{"formula": "Hf2NbCN2", "sg": "I4mm, tetragonal", "case": "at the lattice parameters of Hf2ZrCN2", "xc": "PBEsol", "density of states within about 0.2 eV of the Fermi level [states/eV per atom]": 0.305, "Drude plasma energy (mean over directions) [eV]": 6.510, "Drude plasma energy (in the basal plane) [eV]": 7.576, "Drude plasma energy (along c) [eV]": 3.517, "resistivity times mean free path, ρλ (mean over directions) [10⁻¹⁶ Ω m²]": 9.183, "resistivity times mean free path, ρλ (in the basal plane) [10⁻¹⁶ Ω m²]": 7.028}
{"formula": "Ag", "measured": "bulk modulus 100.7 GPa (300 K)", "xc": "revPBE", "bulk modulus [GPa]": 79}
{"formula": "LiAlTe2", "sg": "R3m", "xc": "PET-OMat-S (machine-learned potential)", "shear modulus (Hill average) [GPa]": 10.75, "Young's modulus (Hill average) [GPa]": 28.33, "elastic constant C11 [GPa]": 49.99, "elastic constant C12 [GPa]": 24.11, "elastic constant C13 [GPa]": 13.17, "elastic constant C33 [GPa]": 37.96}
{"formula": "AlBNP", "sg": "P3m1, trigonal", "case": "biaxially strained by +2% in the (0001) plane, cell otherwise fixed", "xc": "GW (G0W0@PBE)", "calculated smallest direct gap [eV]": 2.128}
{"formula": "Na3As", "sg": "P63/mmc, hexagonal", "xc": "HSE06", "calculated band gap [eV]": 0.75}
{"formula": "KFeTi3O8", "sg": "Cm, monoclinic", "xc": "PBE+U", "largest spin moment on one atom [μB]": 4.280}
{"formula": "LiNbO3-type LiTaO3", "xc": "MACE-MPA-0 (machine-learned potential)", "remark": "without LO-TO splitting", "top optical phonon [cm⁻¹]": 894}
{"formula": "Mn2FePd9", "sg": "P4/mmm", "xc": "SevenNet-0 (machine-learned potential)", "elastic constant C44 [GPa]": 56.27}
{"formula": "ordered Sc0.75Al0.25N", "sg": "P-43m, cubic", "case": "[110] axis strained uniaxially by -1.5%", "xc": "SevenNet-0+D3(BJ) (machine-learned potential)", "energy relative to the unstrained cell [meV/atom]": 1.466, "uniaxial stress, positive in tension [GPa]": -2.406}
{"formula": "BaTiO3", "sg": "Amm2, orthorhombic", "case": "+1% biaxial strain parallel to (001)", "measured": "unstrained BaTiO3 (Amm2): volume 12.85 Å³/atom (diffraction)", "xc": "PBE", "volume [Å³ per atom]": 13.8}
{"formula": "Sn2GeSiO8", "sg": "Cmm2", "case": "+3% biaxial strain in the (010) plane", "xc": "HSE03", "calculated smallest direct gap [eV]": 2.060}
{"formula": "CrFeBr6", "case": "free-standing 2D crystal", "xc": "rSCAN", "remark": "not the ground state", "calculated band gap [eV]": 1.02}